Computed values

| Crystal | Space group | Theory | Remark | Formation energy [eV atom⁻¹] | observed |
|---|---|---|---|---|---|
| TiCo3Al2 | P4/mmm | MACE-MPA-0 (machine-learned potential) | - | -0.5 | - |
| CrCo5 | Cmmm | r2SCAN meta-GGA | doubtful: it includes the strain energy of another functional's geometry | 0.2 | - |
| tetragonal terbium oxysulfide | No. 139 | r2SCAN meta-GGA | - | -3.4 | Tb2O2S (P-3m1): formation enthalpy = -1763 kJ/mol (powder, average of compiled experimental values) |
| monoclinic Hg5ZnBe2S8 | No. 5 | r2SCAN meta-GGA | - | -0.5 | - |
| trigonal ZrHf4S9Se | No. 156 | vdW-DF | doubtful: it includes the strain energy of another functional's geometry | -1.7 | - |
| KBa2BiO5 | Immm | r2SCAN meta-GGA | - | -2.0 | - |
| trigonal TlAg2CsSe2 | No. 164 | HSE06 hybrid DFT | - | -0.6 | - |
| C28H26Pb2 | P-1 | SevenNet-0+D3(BJ) (machine-learned potential) | - | 0.1 | - |